DFT results

r2SCAN run on K2CrMoN4 (space group P1) finished: calculated VBM–CBM gap = 0.2 eV
HSE06 run on SrSiN2 (space group C2/c, No. 15) finished: calculated VBM–CBM gap = 3.6 eV; vs expt.: SrSiN2 (P21/c): band gap 4.2 eV (powder, diffuse reflectance)
r2SCAN+U+rVV10 run on CrAg2NaBr6 (space group R3, No. 146) finished: in-plane electron effective mass m*_ab = 3.2 m_e, effective electron mass in the c direction = 3.0 m_e
r2SCAN run on Pd9Mn2Nb (space group P4/mmm, No. 123) finished: Nb 4d orbital occupancy per atom = 3.9, DOS-weighted average of E − E_F over occupied Nb 4d states = -3.30 eV, Mn 3d orbital occupancy per atom = 5.4, DOS-weighted average of E − E_F over occupied Mn 3d states = -2.97 eV, Pd 4d orbital occupancy per atom = 9.3, DOS-weighted average of E − E_F over occupied Pd 4d states = -2.89 eV
r2SCAN run on Cr2InS4 (space group Fd-3m, No. 227) finished: local magnetic moment on In = 0.05 μ_B, local magnetic moment on Cr = 3.09 μ_B, local magnetic moment on S = -0.06 μ_B
r2SCAN run on SnInRhBa (space group R3m, No. 160) finished: minimum rhodium–tin bond distance d_min = 2.73 Å, minimum rhodium–indium bond distance d_min = 2.81 Å, minimum barium–rhodium bond distance d_min = 3.28 Å
r2SCAN run on Sn4Ga3PdSr2 (space group P-4m2, No. 115) finished: Pd quadrupolar coupling magnitude = 50.5 MHz, highest NQR transition frequency for Pd = 15.1 MHz
r2SCAN run on Nb10Si6C (space group P-31m) finished: principal EFG component V_zz at the Si site = 3.87 ×10²¹ V/m², asymmetry parameter of the electric field gradient at Si = 0.77, principal EFG component V_zz at the C site = -0.34 ×10²¹ V/m², asymmetry parameter of the electric field gradient at C = 0.00
r2SCAN run on YAu8Al4 (space group I4/mmm) finished: Bader partial charge averaged over Y sites = 1.89 e, Bader partial charge averaged over Au sites = -1.16 e, Bader partial charge averaged over Al sites = 1.86 e
r2SCAN shifted to the HSE06 gap run on Na3AlH2P2O9 (space group C2/m, No. 12) finished: refractive index along the b axis at 589 nm = 1.52, refractive index at 10° from [001] at a wavelength of 589 nm = 1.53, refractive index at 589 nm for light polarized at 17° to a = 1.55
r2SCAN run on InLiNa2F6 (space group P2_1/c, No. 14) finished: conduction-band effective mass = 0.68 m_e
r2SCAN shifted to the HSE06 gap run on Au3K5Rb2O2 (space group I4/mmm, No. 139) finished: calculated excess of the optical onset over the energy gap = 0.07 eV, optical absorption edge at 10 μm⁻¹ (direct transitions only) = 2.45 eV, optical absorption coefficient for vertical transitions at a wavelength of 589 nm = 6.5 per μm, maximum theoretical PV efficiency for a 0.5-micrometer-thick absorber (direct absorption only) = 27.8 %